Formula  Space group  Case  Theory  Remark  Result  observed
Al₂CS  P3m1  (112̄0) slab, thickness t = 5.2 Å  DFT (LDA)  -  electron affinity 4.0 eV  -
HfZr2VSe8  C2/m  -  DFT (LDA)  -  near-Fermi-level density of states (DOS, window half-width ≈ 0.4 eV) 0.404 states/eV per atom; spin polarisation near the Fermi level 57.29 %; largest atomic spin magnetic moment 1.199 μ_B  -
BiSbSTe₂  R3m  -  r2SCAN+D3(BJ)  doubtful: it includes the strain energy of another functional's geometry  formation energy per atom -0.2 eV atom⁻¹  -
AlGa₂P₂Sb  -  (11-20) film, ~8 Å thick, indexed on the ordered crystal's axes, outermost Sb replaced by As  HSE06@PBE  -  electron affinity 3.9 eV  -
ordered In₀.₅Ga₀.₅P  Pmn2₁  (1 0 0) slab, thickness t = 8.1 Å  HSE06@PBE  -  ionization energy 5.9 eV  -
ZrCo₂Si₂  I4/mmm  -  DFT-PBEsol  -  near-Fermi-level density of states (DOS, window half-width ≈ 0.4 eV) 0.571 states/eV per atom  -
α-PbO2-type tin dioxide  Pbcn  -  DFT-PBEsol  doubtful  average high-frequency dielectric constant 4.814; directionally averaged long-wavelength refractive index 2.194  SnO2 (P42/mnm): refractive index = 2 (at 589 nm); SnO2 (rutile, P42/mnm): electronic permittivity = 4
HfCo2  Fd-3m  neutral Hf vacancy, 24-atom cell  DFT-PBEsol  -  near-Fermi-level density of states (DOS, window half-width ≈ 0.4 eV) 1.281 states/eV per atom  -
ordered MoS₁.₅Te₀.₅  Imm2  Sb_Mo (next to 2 S and 4 Te), substitution level 1/8  PBE+D3(BJ)  -  lattice parameter a 3.180 Å; unit-cell parameter b 25.84 Å; lattice constant c 5.757 Å; mean dopant–neighbour distance over the 6 closest atoms 2.781 Å; change in average atomic volume 3.406 %  -
barium iron tantalate (Ba₂FeTaO₆)  P4/mmm  -  r2SCAN+rVV10  not the ground state  near-Fermi-level density of states (DOS, window half-width ≈ 0.4 eV) 0.106 states/eV per atom; spin polarisation near the Fermi level -53.04 %; largest atomic spin magnetic moment 3.993 μ_B  -
ordered Al₀.₂₅In₀.₇₅As  P4̄3m  Ti_In, substitution level 1/12  DFT-PBE  -  total magnetization of the cell 0.926 μ_B; largest atomic spin magnetic moment 0.964 μ_B  -
tantalum carbide (TaC)  P6₃mc  neutral V_Ta (site 1 of 2), C-rich limit, 32-atom supercell  PET-MAD-S 1.6 (machine-learned potential)  -  formation energy 3.6 eV  -
Fe2AsCl  -  Te substituting for Cl in a sheet, 25% Te  DFT-PBEsol  -  near-Fermi-level density of states (DOS, window half-width ≈ 0.4 eV) 0.621 states/eV per atom; spin polarisation near the Fermi level 1.98 %; total magnetization of the cell 16.21 μ_B; largest atomic spin magnetic moment 2.238 μ_B  -
Ga₃P₂As  Imm2  (0 1 0) slab, thickness t = 17.8 Å  DFT-PBE  -  electron affinity 4.1 eV  -
VNb₄Se₈  P6₃/mmc  neutral Vac_Se (3-fold site), 26-atom cell, chemical potentials of the pure elements  DFT (r2SCAN)  doubtful: it includes the strain energy of another functional's geometry  formation energy 3.1 eV  -
GaIn₂Pt₃La₃  Amm2  -  PET-MAD-S 1.6 (machine-learned potential)  -  GH 35.23 GPa; Hill Young's modulus EH 92.52 GPa; max. Γ phonon freq. (computed cell) 157.8 cm-1; mixing energy relative to LaPtIn and LaPtGa in the P6̄2m structure -3.472 meV atom⁻¹; ν (Hill average) 0.313; longitudinal acoustic velocity (polycrystalline average) 3.539 km/s  -
rutile germanium dioxide  -  (1 0 0) slab, thickness t = 13.3 Å  rSCAN  -  computed minimum direct band gap 2.595 eV  bulk GeO2 (rutile, P42/mnm): band gap = 4.68 eV
Ti3SnS8  P-3m1  sheet, 1 layer  DFT (LDA)  -  workfunction 6.2 eV  -
Co4Ag5Sn3  P3m1  -  DFT-PBEsol  -  mean atomic volume 16 A^3/atom  -
Ag3Cu3In2  Pmm2  -  r2SCAN+rVV10  doubtful: it includes the strain energy of another functional's geometry  formation energy per atom 0.2 eV atom⁻¹  -
Nb2VMoO6  R3  -  DFT-PBEsol  -  formation energy per atom -2.2 eV atom⁻¹  -
ordered GaTe₀.₅Se₀.₅  P6₃mc  sheet, 1L  PBE+D3  -  electron band mass 0.16 m₀  -
sphalerite (zinc sulfide)  -  -  PBEsol+D3  -  mean atomic volume 19 A^3/atom  volume = 19.84 Å³/atom (diffraction)
SnSi₂Ge₃  P3m1  In_Si (site 2 of 2), substitution level 1/8  DFT-PBEsol  doubtful: it includes the strain energy of another functional's geometry  substitutional energy 0.3 eV  -
Sc₂YN₃  Immm  (0 1 0) slab, thickness t = 9.4 Å  DFT-PBE  -  mean distance to the closest neighbouring atom 2.237 Å; slab thickness between the outermost nuclei 7.092 Å; minimum interatomic distance 2.197 Å  -
tantalum nitride (TaN)  -  (11-20) film, with a thickness of about 7 Å  HSEsol  doubtful: this k-mesh is coarse for a metal  workfunction 4.6 eV  -
Pt₂TiS₂Se₄  -  sheet  DFT-PBEsol  -  electron band mass 0.72 m₀  -
2H-TaS2  P63/mmc  sheet, 4 layers  PBE+D3(BJ)  -  energy of cleavage 0.6 J m⁻²  -
Sn2CGe  R3m  -  DFT-PBEsol  doubtful: it includes the strain energy of another functional's geometry  formation energy per atom 0.7 eV atom⁻¹  -
Na3As-type rubidium antimonide  -  (0001) slab, thickness t = 11.1 Å  revPBE+D3(BJ)  -  electron affinity 1.6 eV  Rb3Sb (cubic): electron affinity = 1.2 eV (p-type)
Pb₆S₃SeTe₂  P2/m  (1 1 0) slab, thickness t = 7.6 Å  DFT-PBE  -  electron affinity 4.1 eV  -
antimony selenide (Sb₂Se₃)  Pnma  sheet, 4L  DFT (LDA)  -  ionization energy 5.2 eV  Sb2Se3 (orthorhombic, Pbnm setting, Pnma): ionisation energy = 5.13 eV ((100) face, XPS valence band edge and secondary electron cut-off)